First-principles data

At the DFT-PBEsol level, hexagonal Mn3Fe3Ge2 (No. 187) (-1.5% strain applied along the [0001] axis) shows a lattice constant a of 5.110 Å, a lattice constant c of 4.021 Å, a density of 8.721 g/cm³, a mean distance to the nearest neighbour of 2.473 Å, a shortest distance from Mn to its first shell of neighbours of 2.449 Å and a longest distance from Mn to its first shell of neighbours of 2.662 Å.
According to DFT-PBEsol, trigonal ordered Sn0.25Si0.75C (No. 156) (under biaxial strain of -1.5% in the (0001) plane) has a lattice constant a of 3.147 Å, a lattice constant c of 10.59 Å, a density of 4.590 g/cm³, a mean distance to the nearest neighbour of 1.900 Å, a shortest distance from Si to its first shell of neighbours of 1.845 Å and a longest distance from Si to its first shell of neighbours of 1.920 Å.
According to DFT-r2SCAN, Ti2NbCN2 (Amm2) has a lattice constant a of 4.333 Å, a lattice constant b of 4.330 Å, a lattice constant c of 12.98 Å, a density of 6.236 g/cm³, a mean distance to the nearest neighbour of 2.136 Å and a shortest distance from C to its first shell of neighbours of 2.128 Å.
At the DFT-PBE level, InGa2AlO6 (R3) (-1.5% biaxial strain in the (0001) plane) shows a lattice constant a of 5.066 Å, a lattice constant c of 13.80 Å, a density of 6.127 g/cm³, a mean distance to the nearest neighbour of 1.938 Å, a shortest distance from In to its first shell of neighbours of 2.086 Å and a longest distance from In to its first shell of neighbours of 2.279 Å.
At the DFT-PBEsol level, orthorhombic PtPdZn2 (No. 47) (under biaxial strain of -1% in the (001) plane) shows a lattice constant a of 2.817 Å, a lattice constant b of 3.386 Å, a lattice constant c of 5.749 Å, a density of 13.09 g/cm³, a mean distance to the nearest neighbour of 2.629 Å and a shortest distance from Pt to its first shell of neighbours of 2.632 Å.
According to PBE+U, trigonal Eu3CoTa2O9 (No. 164) has a lattice constant a of 5.709 Å and a lattice constant c of 7.043 Å.
At the DFT-PBEsol level, trigonal Cd4Hg2SeS5 (No. 156) (under biaxial strain of +4.5% in the (11-20) plane) shows a lattice constant a of 4.260 Å, a lattice constant c of 21.29 Å, a density of 5.668 g/cm³, a mean distance to the nearest neighbour of 2.575 Å, a shortest distance from Hg to its first shell of neighbours of 2.585 Å and a longest distance from Hg to its first shell of neighbours of 2.601 Å.
At the DFT-r2SCAN level, CsLiCu2Br6 (I-4m2) (at 1.5 GPa) shows a lattice constant a of 7.160 Å, a lattice constant c of 10.44 Å, a density of 4.632 g/cm³, a mean distance to the nearest neighbour of 2.635 Å and a mean distance from the Br site to its first shell of neighbours of 2.499 Å.
According to DFT-PBEsol, hexagonal ordered Zr0.5Ti0.5N (No. 187) has a lattice constant a of 3.046 Å, a lattice constant c of 5.252 Å, a density of 6.574 g/cm³ and a mean distance to the nearest neighbour of 2.175 Å.
Experimentally, unstrained CdSnO3 (perovskite type, Pnma) has a density of 7.615 g/cm³ (X-ray cell volume). According to DFT-r2SCAN, monoclinic CdSnO3 (No. 12) (under biaxial strain of -3% in the (001) plane) has a lattice constant a of 11.91 Å, a lattice constant b of 3.167 Å, a lattice constant c of 6.830 Å, a density of 7.248 g/cm³, a mean distance to the nearest neighbour of 2.064 Å and a shortest distance from Sn to its first shell of neighbours of 1.976 Å.
According to DFT-PBEsol, tetragonal YErV2O8 (No. 82) (under biaxial strain of -1.5% in the (001) plane) has a lattice constant a of 4.930 Å, a lattice constant c of 11.23 Å, a density of 5.912 g/cm³, a mean distance to the nearest neighbour of 1.818 Å, a shortest distance from Er to its first shell of neighbours of 2.299 Å and a longest distance from Er to its first shell of neighbours of 2.356 Å.
Experiment gives SrSi2 (α-ThSi2 type, I41/amd) a density of 3.51 g/cm³ (high-pressure high-temperature synthesised form, X-ray diffraction). Experiment gives unstrained SrSi2 (I41/amd) a = 4.429, c = 13.842 Å (diffraction). At the DFT-PBEsol level, alpha-ThSi2-type SrSi2 (under biaxial strain of +0.75% in the (001) plane) shows a lattice constant a of 4.431 Å, a lattice constant c of 13.72 Å, a density of 3.545 g/cm³, a mean distance to the nearest neighbour of 2.607 Å, a shortest distance from Si to its first shell of neighbours of 2.325 Å and a longest distance from Si to its first shell of neighbours of 2.476 Å.
At the DFT-PBE level, tetragonal Ni9Ga3C (No. 123) (under biaxial strain of -1.5% in the (001) plane) shows a lattice constant a of 3.667 Å, a lattice constant c of 10.81 Å, a density of 8.559 g/cm³, a mean distance to the nearest neighbour of 2.244 Å, a shortest distance from Ni to its first shell of neighbours of 1.833 Å and a longest distance from Ni to its first shell of neighbours of 2.593 Å.
According to DFT-PBEsol, SnGe3 (P3m1) (-1.2% uniaxial strain along [0001]) has a lattice constant a of 4.179 Å, a lattice constant c of 13.50 Å, a density of 5.475 g/cm³, a mean distance to the nearest neighbour of 2.515 Å, a shortest distance from Ge to its first shell of neighbours of 2.450 Å and a longest distance from Ge to its first shell of neighbours of 2.643 Å.
Experimentally, unstrained Ge (4-layer polytype, P63/mmc) has a = 3.99, c = 13.107 Å (powder X-ray diffraction refinement). Experimentally, unstrained Ge (Fd-3m) has a density of 5.323 g/cm³ (at STP). At the DFT-PBEsol level, 4H-Ge (under biaxial strain of +1% in the (0001) plane) shows a lattice constant a of 4.056 Å, a lattice constant c of 13.11 Å, a density of 5.169 g/cm³, a mean distance to the nearest neighbour of 2.467 Å, a shortest distance from Ge to its first shell of neighbours of 2.458 Å and a longest distance from Ge to its first shell of neighbours of 2.483 Å.
According to DFT-PBEsol, cubic ordered Sn0.625Si0.375 (No. 215) has a lattice constant a of 6.130 Å, a density of 4.886 g/cm³ and a mean distance to the nearest neighbour of 2.638 Å.